We ran DFT-PBEsol on InBPAs in Pmm2 and found that its formation enthalpy is 0.13 eV per atom. When HfZr3O8 in I-42m is calculated with DFT-HSE06, the computed lowest direct bandgap is 5.841 eV. We ran DFT-PBEsol on monoclinic CoGeNiSi in #6 (uniaxially strained by -1% along [001]) and found that its DOS within ~0.2 eV of E_F is 0.369 states/eV per atom, its total energy per atom referenced to zero strain is 0.596 meV/atom and its tension-positive uniaxial stress is -1.442 GPa. We ran rev-vdW-DF2 on GaBS2 in P-6m2 (+2.4% biaxial strain in the (0001) plane) and found that its lattice constant a is 3.366 Å, its lattice parameter c is 14.64 Å, its density is 3.345 g/cc, its mean nearest-neighbour distance is 2.100 Å, its minimum first-shell distance around S is 2.106 Å and its first-shell S bond distance (max.) is 2.285 Å. When orthorhombic BrI2PbRb in #47 (at 3 gigapascals) is calculated with DFT-r2SCAN (remark: doubtful), the electron band mass is 0.23 m0. We ran DFT-PBEsol on C15 ZrV2 in Fd-3m (-1.2% biaxial strain in the (001) plane) and found that its cell volume per atom is 15.9 Å^3/atom. When unstrained ZrV2 (Fd-3m) is measured, the volume is 17.23 Å³/atom (diffraction). When trigonal Mo2Se5Te3W2 in #156 (applied [11-20]–[1-100] shear of +1.2%) is calculated with PBE+D3(BJ), the computed lowest direct bandgap is 1.025 eV. When cubic InTe in #225 is calculated with PET-OMat-S (machine-learned potential), the cell volume per atom is 31.1 Å^3/atom. Experimentally, InTe (Fm-3m) has a volume of 29.22 Å³/atom (diffraction). We ran PET-OMAD-S+D3(BJ) (machine-learned potential) on monoclinic O4WZn (applied [100]–[010] shear of +1.5%) and found that its total energy per atom referenced to zero strain is 0.252 meV/atom and its shearing stress is 0.501 GPa. When trigonal Al2NP in #156 is calculated with DFT-r2SCAN (remark: doubtful), the G_VRH is 64.95 GPa, the Hill Young's modulus E_H is 165.7 GPa, the C11 is 202.2 GPa, the C12 is 84.40 GPa, the C13 is 66.30 GPa and the C33 is 275.9 GPa. When trigonal AsBInSb in #156 is calculated with WC, the computed bandgap energy is 0.00 eV. We ran DFT-PBE on tetragonal AuCl6Cs2In in #123 (remark: doubtful) and found that its DOS within ~0.2 eV of E_F is 0.088 states/eV per atom. We ran DFT (LDA) on orthorhombic FeTe in #67 (under biaxial strain of +2.4% in the (001) plane, other dimensions fixed) and found that its net magnetic moment μ is 0.00 μ_B/atom. When monoclinic P4Si2Sr3 in #15 is calculated with DFT-PBEsol, the computed bandgap energy is 0.85 eV. When orthorhombic S3SeTe2Zn6 in #25 is calculated with DFT-PBEsol, the computed bandgap energy is 1.08 eV. When monoclinic GeNiPt7Si7 in #6 (uniaxially strained by +1.2% along [010]) is calculated with PET-OMat-S (machine-learned potential), the cell volume per atom is 15.2 Å^3/atom.